- C4H5N3Se (P-1), at 4.5 GPa: rev-vdW-DF2 average volume per atom 9.0 Å^3/atom
- SbTe (No. 164): optB88-vdW average volume per atom 34.6 Å^3/atom
- MnPtGe (No. 194): r2SCAN average volume per atom 15.6 Å^3/atom
- Co2MgSi (No. 225): HSE06 average volume per atom 11.1 Å^3/atom
- Mn4Co8Sn3Si (No. 166): SevenNet-l3i5 (machine-learned potential) average volume per atom 12.8 Å^3/atom
- MgPdBN (No. 129): PET-OMat-S (machine-learned potential) average volume per atom 12.3 Å^3/atom
- Sr2LaRuO6 (No. 2): WC average volume per atom 14.5 Å^3/atom
- Sc3AlSe3S3 (No. 146): PBEsol average volume per atom 21.2 Å^3/atom
- tin(IV) oxide (No. 61): PBEsol average volume per atom 12.8 Å^3/atom; vs experimental value: SnO2 (P42/mnm): volume 11.91 Å³/atom (diffraction)
- PtAlIn (No. 129), +0.75% [100] uniaxial strain: HSE06 average volume per atom 19.5 Å^3/atom
- BaPbBr (No. 166): HSE06+D3(BJ) average volume per atom 35.8 Å^3/atom
- Hf2TaV3C4 (No. 164): mBEEF average volume per atom 12.5 Å^3/atom
- NiAu2 (No. 12), pressurized to 16 GPa: EAM (force field) average volume per atom 13.8 Å^3/atom
- orthorhombic URe2, under biaxial strain of +2% in the (001) plane: PBEsol average volume per atom 17.8 Å^3/atom; vs experimental value: unstrained URe2 (Cmcm): volume 18.12 Å³/atom (diffraction)
- Ta5VCo10 (No. 71), under biaxial strain of +1.5% in the (001) plane: r2SCAN (remark: doubtful: it relaxed to a cell whose proportions differ from the given one's by over 8%) average volume per atom 13.2 Å^3/atom
- cubic Laves phase NpIr2: r2SCAN average volume per atom 18.1 Å^3/atom; vs experimental value: volume 17.64 Å³/atom (diffraction)
- Ca6AlSnO2 (No. 225): PET-MAD-S 1.6 (machine-learned potential) average volume per atom 22.5 Å^3/atom
- cubic perovskite caesium manganese chloride, under biaxial strain of +3% in the (001) plane: PET-OMat-S (machine-learned potential) average volume per atom 28.4 Å^3/atom; vs experimental value: unstrained CsMnCl3 (R3m): volume 28.11 Å³/atom (diffraction)
- CoNi2V2O8 (No. 64): PBE+U average volume per atom 11.2 Å^3/atom
- Tl2Cu2SnSe4 (No. 12): PBEsol average volume per atom 23.2 Å^3/atom
- C12H10Cl2HgN2O4 (No. 2): r2SCAN+D3(BJ) average volume per atom 11.0 Å^3/atom; vs experimental value: volume 11.63 Å³/atom (298 K, diffraction)
- Ni7GaAs2 (No. 139): MS-B86bl average volume per atom 12.3 Å^3/atom
- NiCr2SnO6 (R3): SevenNet-l3i5 (machine-learned potential) average volume per atom 10.9 Å^3/atom
- Ta3Co (Cmmm), at 8 GPa: r2SCAN average volume per atom 15.5 Å^3/atom
- PdSiSe3 (C2/m): rev-vdW-DF2 average volume per atom 23.9 Å^3/atom
- InAl2PSb2 (No. 8): PET-OMat-S (machine-learned potential) average volume per atom 28.5 Å^3/atom
- ordered As2Te1.5S1.5 (No. 8), under biaxial strain of +2.4% in the (001) plane: HSE06+D3 average volume per atom 26.2 Å^3/atom
- Ba3SiS4O (No. 160), pressurized to 0.5 GPa: PET-OMAD-S (machine-learned potential) average volume per atom 26.9 Å^3/atom
- Bi3SbSe2Te4 (No. 6): HSE06+D3 average volume per atom 32.1 Å^3/atom
- HoBi2O4Cl (No. 123): Hartree-Fock average volume per atom 17.5 Å^3/atom; vs experimental value: volume 16.46 Å³/atom (diffraction)
- Mg2Ga6N (No. 225): PET-MAD-S 1.6 (machine-learned potential) average volume per atom 17.5 Å^3/atom
- Ag4Zn2TiGeS8 (No. 5): SevenNet-0 (machine-learned potential) average volume per atom 22.2 Å^3/atom